First-principles data

Crystal	Space group	Case	Theory	Remark	Result	observed
AlGeP	P3m1	(11-20) surface, film thickness 7.8 Å	r2SCAN	-	ionization energy 5.3 eV	-
MgCdHg3Te5	Imm2	-	r2SCAN	-	lattice constant a 4.645 Å; lattice constant b 4.645 Å; lattice constant c 32.55 Å; density 6.508 g/cm³; mean distance to the nearest neighbour 2.829 Å; shortest distance between two atoms 2.796 Å	-
Ge3N4	P31c	substitutional sodium on the germanium site (site 2 of 2), site fraction 1/12	HSE06	-	theoretical widest gap near the Fermi level 1.192 eV; theoretical gap between filled and empty levels 1.192 eV; net spin moment of the cell 3 μB; largest spin moment on one atom 0.661 μB	-
PdAu2Sn4	C2/m	(010) surface, film thickness 6.3 Å	HSE12s	-	work function 4.4 eV	-
CdZnSSe	Pm	-	PBEsol	-	theoretical band gap 0.9 eV	Cd0.5Zn0.5S0.5Se0.5 (wurtzite, P63mc): band gap 2.43 eV (film, 300 K, optical transmission)
K2AuAsS4	P21/m	neutral sulfur antisite on the gold site, 32-atom host supercell	PBEsol	-	theoretical widest gap near the Fermi level 0.741 eV; theoretical gap between filled and empty levels 0.347 eV	-
BaPd8P2	C2/m	(001) surface, film thickness 7.5 Å	MACE-MPA-0 (machine-learned potential)	-	surface energy 1.1 J/m2	-
In2Ga5Sb7	P1	neutral lithium interstitial, 28-atom host supercell	HSE06	-	theoretical widest gap near the Fermi level 0.471 eV; theoretical gap between filled and empty levels 0.000 eV	-
Mg2STe	R3m	(11-20) surface, 10.6 Å film	HSE06	-	theoretical band gap 3.1 eV	-
YLuNb2O8	P2	neutral missing oxygen atom (site 4 of 4), 24-atom simulation cell, with respect to the elemental phases	WC	doubtful: it includes the strain energy of another functional's geometry	defect formation energy 6.6 eV	-
Sn	P63/mmc	(0001) surface, 22.7 Å film with H-terminated surfaces	r2SCAN+D3(BJ)	-	density of states within about 0.2 eV of the Fermi level 0.020 states/eV per atom	-
Ti12Al6CN5	P-31m	-	r2SCAN+rVV10	doubtful: it includes the strain energy of another functional's geometry	energy of formation -1.3 eV/atom	-
SrMgGe3	Cmcm	-	PBEsol	-	energy of formation -0.4 eV/atom	-
Hf2SnS4Se2	Cm	sheet, 1 layer	r2SCAN+D3(BJ)	-	cleavage energy 0.3 J/m2	-
LaFI2	P63/mmc	2D sheet, 4 ML	r2SCAN+D3(BJ)	-	mean distance to the nearest neighbour 2.900 Å; height between the outermost atoms 28.06 Å; mean spacing of the layers 7.866 Å	-
SrNiGe2	Cmmm	(100) surface, film thickness 6.2 Å	r2SCAN	-	work function 3.7 eV	-